Computed values

Crystal & Space group & System & Functional & Remark & Result & expt. \\
\hline
CrB-type yttrium monosilicide & Cmcm & -0.8% uniaxial strain along [100] & PET-OMat-S (machine-learned potential) & - & lowest optical-branch frequency at the BZ center (negative for an imaginary mode) 143.1 cm^-1 & - \\
magnesium cyanamide & R-3m & -1% uniaxial strain along [0001] & DD-r²SCANH & - & calculated lowest direct bandgap 7.186 eV & - \\
Mg3Te2S & Cc & at 0.5 GPa & PBEsol & - & lowest optical-branch frequency at the BZ center (negative for an imaginary mode) 40.19 cm^-1; mean high-frequency relative permittivity 5.309; mean long-wavelength refractive index 2.304 & - \\
Lu2Sc2S4BrCl3 & Fmm2 & - & SCAN+rVV10 & - & E_f -2.37 eV atom⁻¹ & - \\
Ba4SeS3I4 & C2 & - & r2SCAN & - & E_f -1.94 eV atom⁻¹ & - \\
L10 VPt & - & +1.5% biaxial strain in the (100) plane & PET-OMat-S (machine-learned potential) & - & atomic volume 14.6 Å³/atom & unstrained VPt (P4/mmm): volume = 14.08 Å³/atom (diffraction) \\
Pb5CdSe6 & C2/m & - & HISS+SOC & - & calculated energy band gap 0.76 eV & - \\
AgCuAl2 & I-4m2 & - & LDA & - & atomic volume 14.3 Å³/atom & - \\
Zn2OS & Pmmn & - & r2SCAN & - & calculated energy band gap 1.65 eV & ZnO0.5S0.5 (alloy): band gap = 2.6 eV (films by pulsed laser deposition and ALD) \\
3R-tungsten diselenide & - & - & r²SCAN+rVV10 & - & calculated lowest direct bandgap 1.688 eV & WSe2 (2H, P63/mmc): smallest direct gap = 1.73 eV \\
Ba2SSe & R-3m & -2.4% uniaxial strain along [0001], other dimensions held & r2SCAN & - & energy relative to the unstrained structure 4.419 meV/atom; uniaxial stress (+ tensile, − compressive) -1.581 GPa & - \\
Cd3Zn2STe4 & Cm & -2.4% biaxial strain in the (010) plane & Stillinger-Weber (force field) & - & atomic volume 28.8 Å³/atom & - \\
In2AlGaP3As & Cm & +1% biaxial strain in the (010) plane & HSE06 & - & calculated energy band gap 1.61 eV & - \\
B5N3PAs & Imm2 & +1.5% biaxial strain in the (100) plane & PET-OMAD-S (machine-learned potential) & - & atomic volume 8.4 Å³/atom & - \\
Zn4S2SeTe & I-42m & - & PBEsol & doubtful & static dielectric constant κ 10.3 & - \\
Al5P3As2 & R3m & - & r2SCAN & - & E_f -0.69 eV atom⁻¹ & - \\
ThTlInF6 & P-6 & +3% biaxial strain in the (0001) plane & r2SCAN & - & energy relative to the unstrained structure 8.835 meV/atom; avg. in-plane stress (+ = tension) 2.580 GPa & - \\
hafnium silicate & I41/amd & -1.5% biaxial strain in the (001) plane & PBEsol & - & atomic volume 10.6 Å³/atom & unstrained HfSiO4 (I41/amd): volume = 10.73 Å³/atom (diffraction) \\
Zr5TaAl3C3 & Cm & - & PET-MAD-S 1.6 (machine-learned potential) & - & atomic volume 16.7 Å³/atom & - \\
Zr3Ti3Sn2P & P-62m & - & PBEsol & without LO-TO splitting & top zone-centre optical mode 409 cm^-1 & - \\
Ti2VSi3 & Amm2 & at 8 GPa & PET-OMat-S (machine-learned potential) & without LO-TO splitting & top zone-centre optical mode 423 cm^-1 & - \\
KPS2 & P-3m1 & - & LDA & - & electron effective mass 0.21 m₀ & - \\
GaAl3N4 & C2/m & -3% biaxial strain in the (001) plane & PET-OMat-S (machine-learned potential) & - & energy relative to the unstrained structure 27.22 meV/atom; avg. in-plane stress (+ = tension) -17.47 GPa & - \\
SrMg2In & F-43m & - & HISS & - & K_0 33 GPa & - \\
barium hexafluoroplumbate & R-3m & - & PBEsol & - & static dielectric constant κ 12.0 & - \\
Zr3Mo & P4/nmm & - & r2SCAN & - & atomic volume 21.0 Å³/atom & - \\
Cu3TaS3Se & R3m & - & PET-MAD-S 1.6 (machine-learned potential) & - & Hill shear modulus 23.60 GPa; E_Hill 58.82 GPa; C11 66.78 GPa; C12 20.25 GPa; C13 27.59 GPa; C33 63.78 GPa & - \\
berndtite (tin disulfide) & P-3m1 & -4.5% biaxial strain in the (0001) plane & r²SCAN+D3(BJ) & - & calculated energy band gap 1.67 eV & unstrained SnS2 (P-3m1): band gap = 2.2 eV (298 K, direct) \\
SnCd3SeTe3 & R3m & - & PBEsol & - & E_f -0.33 eV atom⁻¹ & - \\
Nb5Mo & Cmmm & - & r2SCAN & - & ρ 8.830 g/cm³; average nearest-neighbor distance 2.806 angstrom; a-axis length 4.623 angstrom; lattice constant b 13.96 angstrom; cell parameter along the c axis 3.265 angstrom; Nb–neighbour distance averaged over the 12 closest atoms 2.979 angstrom & - \\
Ga3BP4 & Pmm2 & - & PET-MAD-S 1.6 (machine-learned potential) & - & E_f -0.39 eV atom⁻¹ & - \\
Hf6NiGe2 & P-62m & +1% uniaxial strain along [0001] & HSE06 & - & calculated energy band gap 0.00 eV & - \\